α-HgI2 (P42/nmc): calculated and measured properties

Formation energy: experiment: -25.2 kcal/mol, or -0.364 eV/atom (formation enthalpy, coccinite, red form); -105.4 kJ/mol, or -0.3641 eV/atom (formation enthalpy, α (red, tetragonal), 298.15 K); -105 kJ/mol, or -0.363 eV/atom (formation enthalpy, 298 K) | calculated: vdW-DF3-opt2 -0.242 eV/atom; r2SCAN+D4 -0.348 eV/atom; r2SCAN+rVV10 -0.328 eV/atom; HSE06+D3 -0.357 eV/atom
Cohesive energy: experiment: 1.31 eV per atom (heats of formation); 91.1 kcal/mol, or 1.32 eV per atom (298 K) | calculated: r2SCAN+rVV10 1.54 eV/atom
Lattice constant c: experiment: 12.45 Å (α (red, tetragonal)) | calculated: rev-vdW-DF2 12.44 Å; PBE+D3(BJ) 12.35 Å; r2SCAN+D3(BJ) 12.56 Å
Volume: experiment: 39.46 Å³/atom (diffraction) | calculated: r2SCAN+D3(BJ) 40.93 Å³/atom; rVV10 41.01 Å³/atom; PBE+D3(BJ) 40.12 Å³/atom; PET-OMAD-S+D3(BJ) (machine-learned potential) 36.46 Å³/atom; vdW-DF3-opt2 40.07 Å³/atom; PBEsol+D3(BJ) 37.15 Å³/atom; HSE06+D3 38.56 Å³/atom; r2SCAN+rVV10 40.23 Å³/atom; r2SCAN+D4 41.33 Å³/atom; PET-OMat-S+D3(BJ) (machine-learned potential) 40.08 Å³/atom; rev-vdW-DF2 40.71 Å³/atom; LDA 37.47 Å³/atom; MACE-MPA-0+D3(BJ) (machine-learned potential) 40.51 Å³/atom
Longitudinal speed of sound: experiment: 1.896 km/s (tetragonal, 293 K, Hill average of single-crystal elastic constants, ultrasonic pulse) | calculated: r2SCAN+rVV10 1.89 km/s
Shear modulus: experiment: 5.85 GPa (tetragonal, 293 K, Hill average from single-crystal constants, ultrasonic pulse) | calculated: rVV10 5.2 GPa; MACE-MPA-0+D3(BJ) (machine-learned potential) 3.05 GPa; rev-vdW-DF2 5.47 GPa; LDA 6.83 GPa; r2SCAN+rVV10 5 GPa; r2SCAN+D3(BJ) 5.4 GPa